Simulation summary

| Compound | Space group | System | Theory | Remark | Result | measured |
|---|---|---|---|---|---|---|
| Ir3Pd5 | P4/mmm | - | r2SCAN | - | a-axis lattice constant 2.744 Å; unit-cell parameter c 15.57 Å; density 15.70 g/cm^3; average nearest-neighbour interatomic distance 2.728 Å; minimum Pd–neighbor distance d_min 2.724 Å | - |
| PdSe2 | Pa-3 | at 5 GPa | r2SCAN | - | a-axis lattice constant 6.137 Å; density 7.596 g/cm^3; average nearest-neighbour interatomic distance 2.446 Å; distance from palladium to the closest atom in its first coordination shell 2.572 Å; longest Pd bond length in the first coordination shell 2.572 Å; volume change -4.689 % | PdSe2 (distorted pyrite-type orthorhombic, Pbca) at ambient pressure: density 6.77 g/cm³ |
| HfVSnS₆ | P3m1 | spin-polarized, FM | rev-vdW-DF2 | - | a-axis lattice constant 3.540 Å; unit-cell parameter c 17.23 Å; density 4.801 g/cm^3; average nearest-neighbour interatomic distance 2.503 Å | - |
| Ba₅SnS₆ | C2/m | +3% biaxial strain parallel to (100) | HSE06 | - | a-axis lattice constant 7.563 Å; b-axis length 13.81 Å; unit-cell parameter c 7.965 Å; density 4.254 g/cm^3; average nearest-neighbour interatomic distance 3.137 Å; distance from barium to the closest atom in its first coordination shell 3.173 Å | - |
| HfZrTi₂N₄ | R3m | - | r2SCAN | - | a-axis lattice constant 3.118 Å; unit-cell parameter c 30.47 Å; density 8.186 g/cm^3; average nearest-neighbour interatomic distance 2.185 Å; distance from titanium to the closest atom in its first coordination shell 2.146 Å; longest Ti bond length in the first coordination shell 2.192 Å | - |
| TiPt₂Se₃Te₃ | P31m | +2.4% biaxial strain parallel to (0001) | r2SCAN+D3(BJ) | - | a-axis lattice constant 6.701 Å; unit-cell parameter c 5.682 Å; density 7.948 g/cm^3; average nearest-neighbour interatomic distance 2.580 Å; distance from tellurium to the closest atom in its first coordination shell 2.664 Å; longest Te bond length in the first coordination shell 2.838 Å | - |
| LaCuAl4Ge2 | R-3m | - | PBEsol | - | a-axis lattice constant 4.152 Å; unit-cell parameter c 31.31 Å; density 4.855 g/cm^3; average nearest-neighbour interatomic distance 2.564 Å | - |
| Cu₂ZnSiTe₄ | Fmm2 | - | r2SCAN | - | a-axis lattice constant 8.456 Å; b-axis length 8.459 Å; unit-cell parameter c 11.90 Å; density 5.706 g/cm^3; average nearest-neighbour interatomic distance 2.570 Å | Cu2ZnSiTe4 (tetragonal): density 5.795 g/cm³ (from X-ray cell) |
| WTi₂IrO₈ | Cmm2 | ε_[001] = -0.75%, uniaxial | r2SCAN | - | a-axis lattice constant 6.641 Å; b-axis length 6.678 Å; unit-cell parameter c 5.844 Å; density 7.686 g/cm^3; average nearest-neighbour interatomic distance 1.942 Å; distance from titanium to the closest atom in its first coordination shell 1.884 Å | - |
| Ti₂CdBr₄ | C2/m | - | PBEsol | doubtful | a-axis lattice constant 18.89 Å | - |
| HfTaNbWSi₂ | Cm | - | r2SCAN | - | a-axis lattice constant 8.744 Å; b-axis length 5.075 Å; unit-cell parameter c 6.175 Å; density 11.84 g/cm^3; average nearest-neighbour interatomic distance 2.603 Å | - |
| NpCl₃ | P6₃/m | ε_[0001] = +0.5%, uniaxial | PBEsol | - | a-axis lattice constant 7.268 Å; unit-cell parameter c 4.215 Å; density 5.915 g/cm^3; average nearest-neighbour interatomic distance 2.854 Å; distance from chlorine to the closest atom in its first coordination shell 2.854 Å; longest Cl bond length in the first coordination shell 2.863 Å | unstrained NpCl3 (P63/m): density 5.58 g/cm³; unstrained NpCl3 (hexagonal, P63/m): a = 7.405, c = 4.27 Å |
| AlB2N2P | Imm2 | - | r2SCAN | - | a-axis lattice constant 2.642 Å; b-axis length 9.976 Å; unit-cell parameter c 4.099 Å; density 3.308 g/cm^3; average nearest-neighbour interatomic distance 1.726 Å | - |
| SrTa₂O₆ | P4/mmm | -1% biaxial strain parallel to (001) | HSE06 | - | a-axis lattice constant 3.890 Å; unit-cell parameter c 8.003 Å; density 7.481 g/cm^3; average nearest-neighbour interatomic distance 2.038 Å; distance from tantalum to the closest atom in its first coordination shell 1.907 Å; longest Ta bond length in the first coordination shell 2.095 Å | - |
| GdCuOSe | P4/nmm | - | PBEsol | - | a-axis lattice constant 3.876 Å; unit-cell parameter c 8.570 Å; density 8.144 g/cm^3; average nearest-neighbour interatomic distance 2.366 Å | a = 3.919, c = 8.723 Å (powder X-ray diffraction) |
| NbNiSi | Pnma | - | r2SCAN | - | a-axis lattice constant 6.212 Å; b-axis length 3.667 Å; unit-cell parameter c 7.047 Å; density 7.435 g/cm^3; average nearest-neighbour interatomic distance 2.399 Å; minimum Ni–neighbor distance d_min 2.284 Å | - |
| InAl₂B₂BiSb₄ | Imm2 | - | r2SCAN | - | a-axis lattice constant 4.123 Å; b-axis length 21.45 Å; unit-cell parameter c 5.837 Å; density 5.704 g/cm^3; average nearest-neighbour interatomic distance 2.467 Å; distance from bismuth to the closest atom in its first coordination shell 2.699 Å | - |
| Ni₂Mo₃O₈ | P6₃mc | - | r2SCAN | doubtful: this method may have relaxed the cell to another structure than the given one | a-axis lattice constant 5.755 Å; unit-cell parameter c 10.12 Å; density 6.101 g/cm^3; average nearest-neighbour interatomic distance 1.955 Å; distance from oxygen to the closest atom in its first coordination shell 1.857 Å; longest O bond length in the first coordination shell 2.151 Å | a = 5.747, c = 9.863 Å (15 K, neutron powder diffraction) |
| ZrCd₂ | I4₁/amd | -2.25% biaxial strain parallel to (001) | r2SCAN | - | a-axis lattice constant 4.274 Å; unit-cell parameter c 27.63 Å; density 8.319 g/cm^3; average nearest-neighbour interatomic distance 3.022 Å; distance from cadmium to the closest atom in its first coordination shell 3.022 Å; longest Cd bond length in the first coordination shell 3.166 Å | - |
| Mo4SSe3Te4 | Cm | - | r2SCAN+rVV10 | - | a-axis lattice constant 28.06 Å; b-axis length 3.408 Å; unit-cell parameter c 5.896 Å; density 7.005 g/cm^3; average nearest-neighbour interatomic distance 2.565 Å; lattice parameter β (conventional cell) 102.1 deg | - |
| Zr3TaNb8 | R3m | - | r2SCAN | - | a-axis lattice constant 5.505 Å; unit-cell parameter c 27.04 Å; density 8.409 g/cm^3; average nearest-neighbour interatomic distance 2.887 Å; distance from zirconium to the closest atom in its first coordination shell 3.161 Å; longest Zr bond length in the first coordination shell 3.420 Å | - |
| Ti3Co2Si3 | Cmcm | - | r2SCAN | - | a-axis lattice constant 3.667 Å; b-axis length 9.622 Å; unit-cell parameter c 12.18 Å; density 5.344 g/cm^3; average nearest-neighbour interatomic distance 2.354 Å; distance from cobalt to the closest atom in its first coordination shell 2.200 Å | - |
| C8H16N2O8S2 | P-1 | at 2 GPa | r2SCAN+D3(BJ) | doubtful: two programs disagree under rVV10 | a-axis lattice constant 5.155 Å | C8H16N2O8S2 (P-1): a = 5.254, b = 6.59, c = 10.342 Å (single crystal, 125 K, single-crystal X-ray diffraction, on the paper's own axes) |
| Pt₄NiAg | P4/mmm | spin-restricted | r2SCAN | - | a-axis lattice constant 2.760 Å; density 17.70 g/cm^3; average nearest-neighbour interatomic distance 2.672 Å | - |